InGa₃Al₂N₆ (P3m1, No. 156), neutral interstitial N (Nᵢ), 36-atom cell, from the pure elements by MACE-MPA-0+D3(BJ) (machine-learned potential) (remark: doubtful) → defect formation enthalpy ΔH_f 3.02 eV
HfTi₂N₃ (P3̄m1, No. 164), neutral B interstitial (Bᵢ), 24-atom cell by LDA → N(E) within ~0.4 eV of E_F 0.376 states/eV per atom
Ta5As4 (I4/m) by PET-OMAD-S (machine-learned potential) → V/N 18.1 A^3/atom [lab value: volume 18.29 Å³/atom (diffraction)]
LaYTe₆ (Amm2, No. 38), two-dimensional structure, 2 layers by PBE+D3(BJ) → work function φ 4.85 eV
Sn2GeSi (Pmm2), Sb substituting for Ge, 25% Sb by PBE+D3(BJ) → N(E) within ~0.4 eV of E_F 0.173 states/eV per atom
ScAl₂N₃ (Immm, No. 71), B-on-Al substitution (B_{Al}), 1 in 10 by r2SCAN → unit cell dimension a 2.938 angstrom, b lattice parameter 4.332 angstrom, c lattice constant 8.922 angstrom, relative change in volume per atom 0.670 %
lanthanum aluminate (I4/mcm, No. 140), neutral O-site vacancy (V_{O}) (site 1 of 2), 40-atom cell by PBE → mean outward relaxation of the nearest neighbours around the defect 0.009 angstrom, maximum displacement of a host atom from its unrelaxed position 0.071 angstrom
tantalum, (110)-cut slab, about 9 Å thick, with Mo for the outermost Ta by PBE → computed bandgap energy 0.00 eV
cubic boron arsenide, (110) slab, 21.9 Å film by SCAN (remark: doubtful: it includes the strain energy of another functional's geometry) → specific surface energy 1.65 J m⁻²
TaWS₄ (Cm, No. 8), two-dimensional structure, 1 layer by rVV10 → N(E) within ~0.2 eV of E_F 0.414 states/eV per atom
PdNiGeSi (P2₁/m, No. 11), (010) slab, 6.9 Å film by PBE → computed bandgap energy 0.00 eV
In₃GaTeSe₃ (Cm, No. 8) by PET-MAD-S 1.6 (machine-learned potential) (remark: doubtful: it includes the strain energy of another functional's geometry) → E_form -0.60 eV atom⁻¹
TiVO₄ (Cm, No. 8) by revPBE+U → largest on-site spin moment 1.041 μB
GeIn₂Te₄, two-dimensional structure by WC → N(E) within ~0.4 eV of E_F 0.297 states/eV per atom
SiS₂O₆ (P2₁/c, No. 14) by SevenNet-l3i5 (machine-learned potential) → VRH shear modulus G 31.27 GPa, isotropic Young's modulus in the Voigt–Reuss–Hill (VRH) scheme 73.62 GPa, highest Γ-point phonon frequency of the simulation cell 945.4 1/cm, ν_H 0.177, polycrystalline P-wave velocity 5.469 km/s, shear sound speed (polycrystalline) 3.425 km/s
ZrSnTe₁₀, two-dimensional structure by PBEsol (remark: doubtful: it includes the strain energy of another functional's geometry) → enthalpy of mixing from the two-dimensional end members ZrTe₅ and SnTe₅ of the same structure type -3.155 meV per atom
Nb₂CAl (R3̄m, No. 166), B-on-C substitution (B_{C}), 1 in 7 by PBE → substitutional energy 0.28 eV
Zn₃SSe₂ (Cmc2₁, No. 36), (100) slab, 17.6 Å film by PBEsol → specific surface energy 0.38 J m⁻²
SnGeO₄ (P2, No. 3) by r2SCAN → E_form -1.60 eV atom⁻¹
WMoSe₄, two-dimensional structure by GFN1-xTB (tight binding) → computed bandgap energy 1.64 eV
Ba₃P (P3̄1m, No. 162), Sr-on-Ba substitution (Sr_{Ba}), 1 in 18 by PBEsol → N(E) within ~0.4 eV of E_F 1.330 states/eV per atom
Mg₂SiGeO₆ (Cm, No. 8) by PBE → enthalpy of mixing ΔH_mix from the C2/m end members MgGeO₃ and MgSiO₃ 11.99 meV per atom
Ge₃C (R3m, No. 160), (112̄0) slab, 3.6 Å film by PBEsol → specific surface energy 0.57 J m⁻²
ScGaO₃ (R3c, No. 161) by PBEsol → VRH shear modulus G 77.87 GPa, isotropic Young's modulus in the Voigt–Reuss–Hill (VRH) scheme 205.2 GPa, C11 329.6 GPa, C12 172.0 GPa, C13 116.5 GPa, C33 253.2 GPa
SnGe₂SeTe₂ (Cm, No. 8), (010) slab, 4.2 Å film by PBEsol → specific surface energy 0.27 J m⁻²
TaWAl₆ (P4/mmm, No. 123), neutral W-on-Ta antisite (W_{Ta}), 32-atom cell, from the pure elements by PET-MAD-S 1.6 (machine-learned potential) → defect formation enthalpy ΔH_f 0.59 eV
In₄Ga₂As₃P₃ (P1, No. 1) by PBEsol (remark: doubtful: it relaxed to a cell whose proportions differ from the given one's by over 8%) → hole effective mass m_h* harmonically averaged over directions 0.050 m_0, enthalpy of mixing ΔH_mix from the Imm2 end members In₂GaP₃ and In₂GaAs₃ 8.856 meV per atom
NbW3S8 (Cm) by r²SCAN+D3(BJ) → N(E) within ~0.4 eV of E_F 0.283 states/eV per atom
zirconium titanate (Pmn2₁, No. 31), (100) slab, 5.9 Å film by PBE → mean nearest-neighbour distance 1.850 angstrom, geometric slab thickness excluding atomic radii 5.186 angstrom, shortest interatomic distance 1.813 angstrom
WSSe (R3m) by r2SCAN → computed bandgap energy 0.96 eV [lab value: WSSe (R3m): optical gap 1.84 eV (film, 1 layer, photoluminescence band centre)]
1T'-molybdenum ditelluride, two-dimensional structure, 1 layer by PET-MAD-S 1.6 (machine-learned potential) (remark: doubtful: it includes the strain energy of another functional's geometry) → E_form -0.28 eV atom⁻¹
WTi₃C₄ (R3̄m, No. 166), Ta-on-Ti substitution (Ta_{Ti}) (site 2 of 2), 1 in 12 by PBE → N(E) within ~0.4 eV of E_F 0.306 states/eV per atom